With r2SCAN, we obtain for K2Pd3As [R-3m] a states at the Fermi level of 0.23 per eV per atom.
With r2SCAN, we obtain for Sc7Ag2Te2 [Imm2] a log moment slope with log volume of 1.79 and a hydrostatic bulk modulus of 72.3 GPa.
Calculations on La6MgZn5 [Immm] with r2SCAN yield a plasma frequency of 3.35 eV, a rms Fermi velocity of 3.47 ×10⁵ m/s, a resistivity times mean free path of 17.2 ×10⁻¹⁶ Ω m², a lowest plasma frequency of 3.16 eV, a highest plasma frequency of 3.66 eV and a resistivity times mean free path along best axis of 14.3 ×10⁻¹⁶ Ω m².
Calculations on CuGeO3 [P-1] with r2SCAN yield a volume of 11 Å³/atom. As measured, CuGeO3 (Pmma) has a volume of 11.98 Å³/atom (diffraction).